Simulation summary

Within PBEsol, anatase-type zirconia (+1% [001] uniaxial strain, lateral dimensions fixed) is found to have a calculated E_g of 3.9 eV. When unstrained ZrO2 (P21/c) is measured, the band gap is 5.5 eV.

WMoTe4 (space group P2_1/m) (+3% [100] uniaxial strain) was studied in PBE+D3(BJ), where its calculated E_g equals 0.0 eV.

Within PBEsol, PbCd2Se3 (space group P-3m1) is found to have a calculated E_g of 0.0 eV.

Within LDA, Y2Al3BN6 (space group P3m1) is found to have a calculated E_g of 1.9 eV.

Ca2AgPb (space group Amm2) (fixed Ca2AgSn cell) was studied in PBE, where its calculated E_g equals 0.0 eV.

Co3Au3Sn2 (space group R-3m) was studied in PBE (remark: doubtful: it relaxed to a cell whose proportions differ from the given one's by over 8%), where its calculated E_g equals 0.0 eV.

CrTaTe4 (space group P2/m) (no spin) was studied in LDA (VWN), where its calculated E_g equals 0.0 eV.

aluminum telluride (Al2Te3) (space group R3) was studied in PBEsol+D3, where its calculated E_g equals 0.6 eV. As measured, Al2Te3 (phase not stated) has a band gap of 2.5 eV.

Ca2YTaF12 (space group C222) was studied in PBE0@PBE, where its calculated E_g equals 7.9 eV.

Within WC, Mo2S3Te (space group P3m1) (ordered P3m1 structure with 14% unlike-atom pairs) is found to have a calculated E_g of 0.3 eV.

Within GW (G0W0 from PBE), trigonal rubidium hexafluorogermanate is found to have a calculated E_g of 10.0 eV.

Ca2NH (space group P-3m1) (on the lattice of Ca2NF) was studied in GW (G0W0 from PBE), where its calculated E_g equals 2.6 eV.

Within GW (G0W0 from PBE), InAlO3 (space group R32) is found to have a calculated E_g of 4.3 eV.

Within PBEsol, Cs2Ag2TiSe4 (space group P4_2/mcm) is found to have a calculated E_g of 1.2 eV.

La3YAl4O12 (space group Im-3m) (under 12 GPa pressure) was studied in HSE06@PBE, where its calculated E_g equals 5.1 eV.

RbCa4AsO3 (space group P-6m2) (-1.6% [0001] uniaxial strain) was studied in PBE, where its calculated E_g equals 1.4 eV.

Within PBE0@PBE, In2Ga2Se3Te (space group P3m1) ((0001)-plane biaxial strain: -2.4%, cell clamped out of plane) is found to have a calculated E_g of 2.0 eV.

YAlN2 (space group P4/mmm) was studied in PBE, where its calculated E_g equals 0.3 eV.

WMo5N6 (space group P-3m1) (shear strain of +4.5% between the [0001] and [11-20] directions) was studied in PBE, where its calculated E_g equals 0.0 eV.

Within PBEsol, a nanosheet of Hf2TiSe6 (+1% in-plane uniaxial strain perpendicular to the shortest lattice vector) is found to have a calculated E_g of 0.0 eV.

Si2Bi2O (space group I4/mmm) (under 3 GPa pressure) was studied in PBE+D3(BJ), where its calculated E_g equals 0.0 eV.

Within PBEsol, MgCd2ZnSe4 (space group R3m) (on the lattice of MgCd2ZnS4) is found to have a calculated E_g of 1.2 eV.

Cs2SnGeCl6 (space group Pm) was studied in MS2, where its calculated E_g equals 3.7 eV.

BiSbSeTe2 (space group P2_1/m) (+1.6% biaxial strain parallel to (010)) was studied in HSE06+D3(BJ), where its calculated E_g equals 0.4 eV.

Ag6GeCrS8 (space group Pm) ((010)-plane biaxial strain: +2%, cell clamped out of plane) was studied in PBEsol, where its calculated E_g equals 0.2 eV.

Within HSE06@PBE, YAlGa2N4 (space group I-4) (-0.8% [001] uniaxial strain) is found to have a calculated E_g of 3.2 eV.

Within LDA, Al2AsSb (space group P3m1) (fixed Ga2AsSb cell) is found to have a calculated E_g of 0.5 eV.

CdTeMoO6 (space group P-42_1m) (+1% biaxial strain parallel to (001)) was studied in HSE06@PBE, where its calculated E_g equals 4.7 eV. When unstrained CdTeMoO6 (tetragonal, P-421m) is measured, the band gap is 3.59 eV.

Mg4SiGe (space group R-3m) (+1.6% biaxial strain parallel to (0001)) was studied in LDA, where its calculated E_g equals 0.2 eV.

Within LAK, Sn2ZnO3 (space group C2/m) is found to have a calculated E_g of 1.6 eV.

Within HSE06@PBE, Sn2Ge2SeTe3 (space group Cm) (+1.6% [001] uniaxial strain, lateral dimensions fixed) is found to have a calculated E_g of 0.6 eV.

In2Ga2SSe3 (space group P3m1) was studied in GW (G0W0 from PBEsol), where its calculated E_g equals 1.0 eV.